DFT results

* Pt2InAs(100) slab [Pmn21], 5.6 Å thick layer: DFT-PBE density of states within about 0.2 eV of the Fermi level 0.514 states/eV per atom
* Sn2GeSeTe2 [P3m1]: PET-OMAD-S (machine-learned potential) volume 27.8 Å³/atom
* SnS2 [Fd-3m], (001) surface, 5.3 Å film: DFT (LDA) theoretical smallest direct gap 1.121 eV; vs measured: bulk SnS2 (CdI2 type, P-3m1): smallest direct gap 2.88 eV (single crystal, forbidden direct transitions, optical absorption)
* InScO3(001) slab [C2/m], 19.7 Å thick layer: DFT-PBE ionization energy 6.46 eV
* Li2MgMn3O8 [R-3m], neutral Li_Mn defect, supercell of 28 atoms: vdW-DF net spin moment of the cell 12 μB, largest spin moment on one atom 2.761 μB
* trigonal Te [P3121], (0001) surface, 6.0 Å film: DFT-r2SCAN ionization energy 5.82 eV; vs measured: Te (P3121): ionisation energy 4.9 eV (sum of gap and electron affinity)
* MgCuSn(110) slab [F-43m], 8.7 Å thick layer: DFT (LDA) work function 4.52 eV
* diarsenic triselenide [R-3m]: LDA (VWN) (remark: doubtful: the gap is so narrow that the bands may be crossed or inverted) theoretical band gap 0.08 eV; vs measured: As2Se3 (amorphous): optical gap 1.76 eV (300 K, liquid quenched)
* CdZnSiS4 [Imma]: DFT-r2SCAN theoretical band gap 0.95 eV
* ordered Sn0.5Ge0.5SSe [Pm], 2D slab, 3 layers thick: r2SCAN+rVV10 (remark: doubtful) electron affinity 5.51 eV
* Co3Cu3Al2(10-10) slab [R-3m], 5.8 Å thick layer: DFT-PBEsol density of states within about 0.2 eV of the Fermi level 0.928 states/eV per atom, spin polarisation near the Fermi level -56.24 %, largest spin moment on one atom 1.485 μB
* tetragonal dimanganese antimonide, Sn_Sb defect, 1 in every 8 substituted: DFT-PBEsol (remark: not the ground state) largest spin moment on one atom 2.971 μB
* NbMoReS6 [Cm]: DFT (LDA) theoretical band gap 0.50 eV
* ordered Zr0.5Ti0.5(10-10) slab [P-3m1], 10.5 Å thick layer: optB86b-vdW work function 4.04 eV
* CsBiF4 [R-3m]: PBE0@PBE theoretical band gap 6.86 eV
* Zr3TaC4 [Pm-3m]: r2SCAN+D3(BJ)-ATM formation energy -1.01 eV/atom
* hcp zinc metal(0001) slab, 9.9 Å thick layer: MS2 (remark: doubtful) density of states within about 0.2 eV of the Fermi level 0.185 states/eV per atom
* polar orthorhombic zirconium(IV) oxide(010) slab, 10.2 Å thick layer: HSE06@PBE electron affinity 3.18 eV; vs measured: ZrO2 (phase not stated): electron affinity 2.5 eV
* rock-salt AgCl [Fm-3m]: DFT-PBEsol theoretical band gap 0.70 eV; vs measured: band gap 3.0 eV
* D019 MoCo3(0001) slab, 4.1 Å thick layer: DFT-PBE surface energy 2.51 J/m2
* ThSi2-type barium digermanide: PET-OMat-S (machine-learned potential) formation energy -0.51 eV/atom
* spinel zinc gallium oxide [Fd-3m]: DFT-PBE lattice constant a 8.464 Å; vs measured: a = 8.37 Å (spinel)
* ordered Ga0.25Al0.75N(100) slab [Pmn21], 4.7 Å thick layer: DFT-PBEsol surface energy 2.37 J/m2
* MgZnGe2O6 [R3]: SevenNet-l3i5 (machine-learned potential) elastic constant C44 47.18 GPa